Calculated properties

| Crystal | Space group | System | Theory | Remark | Highest Γ-point phonon frequency [cm^-1] | lab value |
|---|---|---|---|---|---|---|
| silicon carbide | P3m1 | under biaxial strain of +3% in the (11-20) plane, other dimensions fixed | PET-OMAD-S (machine-learned potential) | without LO-TO splitting | 843 | unstrained SiC (3-layer polytype, F-43m): highest zone-centre phonon = 795 cm⁻¹ (Raman) |
| HfGe2Si3N8 | R-3m | - | PET-OMat-S+D3(BJ) (machine-learned potential) | without LO-TO splitting | 889 | - |
| TaTi2MoCo2 | Fmm2 | - | DFT (PBEsol) | without LO-TO splitting | 316 | - |
| MgSc2SnO6 | R3 | pressure: 8 GPa | DFT (r2SCAN) | without LO-TO splitting | 685 | - |
| TaPt | P4/mmm | - | MACE-MPA-0 (machine-learned potential) | without LO-TO splitting | 158 | - |
| Ba4Pt2ZnCuSb4 | Imm2 | ε_[001] = -2%, uniaxial | PET-OMat-S (machine-learned potential) | without LO-TO splitting | 181 | - |
| alpha-tantalum hemicarbide | P-3m1 | +0.8% (11-20) biaxial strain | DFT (r2SCAN) | without LO-TO splitting | 655 | - |
| SnHg4Se2Te3 | Cm | - | DFT (r2SCAN) | without LO-TO splitting | 176 | - |
| cobalt monogermanide | Pnma | -1% (010) biaxial strain | DFT (r2SCAN) | without LO-TO splitting | 308 | - |
| Zr2NbTaN4 | Pmm2 | - | PET-OMat-S (machine-learned potential) | without LO-TO splitting | 624 | - |
| ZrNbRe2 | P4/mmm | shear strain of +3.38% between the [100] and [001] directions | DFT (LDA) | without LO-TO splitting | 289 | - |
| V4NiZn | P4/mmm | - | DFT (r2SCAN) | without LO-TO splitting | 315 | - |
| TaRe3 | P4/nmm | - | DFT (PBEsol) | without LO-TO splitting | 192 | - |
| Ta2NbRh | P4/mmm | - | DFT (PBEsol) | without LO-TO splitting | 244 | - |
| BaB2PbO6 | R-3 | +1% (10-10) biaxial strain | DFT (PBEsol) | without LO-TO splitting | 1196 | - |
| InGa4NAs4 | R3m | - | DFT (PBEsol) | without LO-TO splitting | 561 | - |
| CaSnO3 | R-3 | -1% biaxial strain in the (0001) plane | DFT (r2SCAN) | without LO-TO splitting | 634 | - |
| RbMgBiBr6 | P312 | in the CsMgBiBr6 lattice | PET-OMat-S (machine-learned potential) | without LO-TO splitting | 219 | - |
| InGa3PSb3 | Amm2 | - | PET-MAD-S 1.6 (machine-learned potential) | without LO-TO splitting | 284 | - |
| Hg3BiClI2 | Pm | - | DFT (PBEsol) | without LO-TO splitting | 199 | - |
| Sc2GaAlN4 | P4/mmm | - | DFT (PBEsol) | without LO-TO splitting | 725 | - |
| Cd2SrBr6 | P-62m | - | vdW-DF3-opt1 | without LO-TO splitting | 162 | - |
| Sc2TaNbGe2 | P-4m2 | - | hybrid DFT (HSE06) | without LO-TO splitting | 254 | - |
| aluminum | R-3m | - | hybrid DFT (HSE06) | without LO-TO splitting | 436 | - |